PBEsol gives Y4As2Te3 (P-6m2, hexagonal) a V/N of 30.1 Å³/atom.
PBE predicts that Al2LuYO6 (P-3m1, trigonal) (+0.8% biaxial strain in the (0001) plane) has a V/N of 11.8 Å³/atom.
rigid-ion Morse (force field) gives BaGe2O5 (P-1, triclinic) a V/N of 12.5 Å³/atom.
PET-OMat-S (machine-learned potential) predicts that Ge5C3 (P-43m, cubic) (+1% uniaxial strain along [001]) has a V/N of 14.8 Å³/atom.
PBE predicts that NbMnP2 (P-3m1, trigonal) has a V/N of 14.4 Å³/atom.
PET-OMAD-S+D3(BJ) (machine-learned potential) gives Zn3Cd4S7 (Imm2, orthorhombic) a V/N of 21.6 Å³/atom.
PET-OMat-S (machine-learned potential) gives Hg2SeTe (P3m1, trigonal) a V/N of 33.9 Å³/atom.
r2SCAN predicts that B2 CoGa (Pm-3m) has a V/N of 11.5 Å³/atom. As measured, CoGa (Pm-3m) has a volume of 11.92 Å³/atom (diffraction).
vdW-DF-C09 predicts that SnSiO4 (Pmn2_1, orthorhombic) (-1% biaxial strain in the (001) plane) has a V/N of 10.0 Å³/atom.
PBEsol gives Ru4GeSi3 (R3) a V/N of 13.2 Å³/atom.
PBEsol predicts that GaIn3N4 (P-43m, cubic) (+2.4% biaxial strain in the (110) plane) has a V/N of 14.8 Å³/atom.
PBEsol gives NbCoSn (F-43m) (+0.75% biaxial strain in the (001) plane) a V/N of 17.2 Å³/atom. As measured, unstrained NbCoSn (F-43m) has a volume of 17.57 Å³/atom (diffraction).
PBE gives VTaS5 (I4mm, tetragonal) a V/N of 31.9 Å³/atom.
PBEsol predicts that Pb3Sn2Si3 (R3m, rhombohedral) (+2% biaxial strain in the (0001) plane) has a V/N of 33.5 Å³/atom.
LDA gives Zn3HgCdS5 (R3m, rhombohedral) (-0.75% biaxial strain in the (11-20) plane) a V/N of 20.7 Å³/atom.
LDA gives NbOCl3 (P4_2/mnm, tetragonal) a V/N of 20.7 Å³/atom. When it is measured, the volume is 23.40 Å³/atom (diffraction).